Computed values

According to PBE, AuCuSn₈ (C222, No. 21) has an average volume per atom of 25.5 Å3/atom.
When SnO2 (rutile, P42/mnm) is measured, the ionisation energy is 8.5 eV. At the PBEsol level, alpha-PbO2-type SnO₂(100) surface (Pbcn, No. 60) (4.8 Å thick film) shows a valence band maximum below the vacuum level of 7.66 eV.
According to MACE-MPA-0 (machine-learned potential), SrPbHfTiO₆ (I4̄, No. 82) has a formation energy from the elements of -3.00 eV atom⁻¹.
At the PW91 level, K₂Ag₄Cl₄IBr (Pm, No. 6) (remark: doubtful) shows a hole conductivity effective mass (directional harmonic mean) of 3.296 mₑ.